DFT results

Crystal, Space group, System, Functional, Remark, Result, lab value
(112̄0) Pb₂SSe surface, R3̄m, 6.4 Å film, PBE, -, vacuum work function 4.24 eV, -
GeHfO4, Cmmm, -, PBE, -, a-axis length 6.549 Å; cell length b 6.692 Å; lattice constant c 3.070 Å; density 7.779 g/cm^3; average nearest-neighbor distance 1.952 Å; minimum nearest-neighbour distance 1.905 Å, -
(112̄0) Al₃PAs₂ surface, P3m1, 8.0 Å film, HSE06, -, ionization energy 5.96 eV, -
SnGe2, Cm, -, PBE+D3(BJ), -, formation energy per atom 0.05 eV atom⁻¹, -
Al4As3P, P-43m, -, LAK, -, bulk modulus B 78 GPa, -
(100) Li₂AgCd surface, F4̄3m, 4.6 Å film, PBEsol, -, vacuum work function 3.55 eV, -
CdS, -, "(11-20) film, about 8 Å thick, with Te for the outermost S", PBE, -, "theoretical direct gap Eg,dir 1.836 eV", -
K₂PtH₄, I4/mmm, -, PBE0@PBE, -, theoretical Eg 4.64 eV, -
(112̄0) ZrTiC surface, R3m, 4.8 Å film, PBEsol, -, vacuum work function 3.22 eV, -
(010) TiIrSi₂ surface, Pmc2₁, 14.0 Å film, PBE, -, vacuum work function 4.68 eV, -
Mg₇ZnO₈, Cmmm, "F on the O site (site 3 of 4), 1 in 16", SevenNet-l3i5 (machine-learned potential), -, substitution energy 1.23 eV, -
HfZrSe4, -, "neutral Zr vacancy in a sheet, 24-atom cell", r2SCAN, -, separation of the outermost nuclei along the surface normal 3.258 Å, -
Pb2BiSbS6, C2/m, -, r2SCAN, -, density of electronic states g(E) within roughly 0.4 eV on either side of the Fermi level 0.215 states/eV per atom, -
Hf₂TaNb₂CN₄, Cm, -, PBE, -, density of electronic states g(E) within roughly 0.4 eV on either side of the Fermi level 0.355 states/eV per atom, -
Hg2Zn2Se2TeS, R3m, "(11-20) surface, 6.4 Å film", LDA, -, "theoretical direct gap Eg,dir 1.117 eV", -
Si₄CGe₃, R3m, "Al on the Si site (site 1 of 4), 6.25% Al", optB86b-vdW, -, density of electronic states g(E) within roughly 0.4 eV on either side of the Fermi level 0.131 states/eV per atom, -
Ag₂P₂Te₃S₃, Cm, -, PBE+D3(BJ), -, theoretical Eg 0.62 eV, -
L12 Ni3Fe, Pm-3m, "(111) surface, 6.1 Å film", BLYP, -, magnetic moment per atom 1.28 μB/atom, -
α-tin monosulfide, Pnma, -, LDA, -, theoretical Eg 0.90 eV, "band gap 1.05 eV (alpha-SnS, orthorhombic Pnma)"
TiW2, P-3m1, "Nb substituting for Ti, 1 in 9", PBE, -, density of electronic states g(E) within roughly 0.4 eV on either side of the Fermi level 0.864 states/eV per atom, -
ReAg₂Cl₆, R3̄, -, LDA, -, maximum atom-resolved spin moment 2.025 μB, -
InGaSSe, P3m1, "Cl on the S site (next to 3 In), 1 in 8", revPBE+D3(BJ), doubtful: it includes the strain energy of another functional's geometry, substitution energy 0.68 eV, -
Nb₂CAs MAX phase, -, "neutral As on the C site, 32-atom cell", r2SCAN+rVV10, -, density of electronic states g(E) within roughly 0.4 eV on either side of the Fermi level 0.344 states/eV per atom, -
HfSnS₄, P3m1, "Cl on the S site (site 2 of 4), 1 in 16", PBE, doubtful, total magnetic moment per cell 0.000 μB; maximum atom-resolved spin moment 0.000 μB, -
TaNbN, P31m, "neutral Ta vacancy, 27-atom cell", PBE, -, average outward displacement of the defect's nearest neighbors 0.038 Å; greatest distance moved by any host atom 0.145 Å, -
cesium hexafluoroantimonate (CsSbF₆), R3̄, "(112̄0) face, 4.1 Å film", PBE, -, electron affinity χ 3.98 eV, -
CoAgAl4, R-3m, "Ga substituting for Co, 1 in 4", r2SCAN, -, density of electronic states g(E) within roughly 0.4 eV on either side of the Fermi level 0.424 states/eV per atom, -
aluminum chloride (AlCl₃), -, "neutral Cl vacancy in a sheet, 32-atom cell", PBEsol, -, ionization energy 4.90 eV, -
hexagonal close-packed lithium, -, -, PBEsol, -, cell volume per atom 20.1 Å³/atom, "volume 21.34 Å³/atom (78 K, diffraction)"
zinc-blende GaSb, F-43m, "(110) surface, 8.6 Å film", HSE06, -, ionization energy 4.91 eV, "ionisation energy 4.76 eV (single crystal, (110) face, photoelectric threshold)"
1T-hafnium diselenide, -, "free-standing 2D crystal, 1 layer", PBE, -, electron affinity χ 5.03 eV, -
(100) MoGeSi surface, I4mm, 9.8 Å film, PBE, -, density of electronic states g(E) within roughly 0.2 eV on either side of the Fermi level 0.571 states/eV per atom, -